Calculated properties

1. quartz (silica) (P3221, no. 154): GGA-PBE (remark: without LO-TO splitting) top zone-centre optical mode 1131 cm⁻¹; vs expt.: highest zone-centre phonon = 1157 cm⁻¹ (1.5 K, infrared reflectivity fit)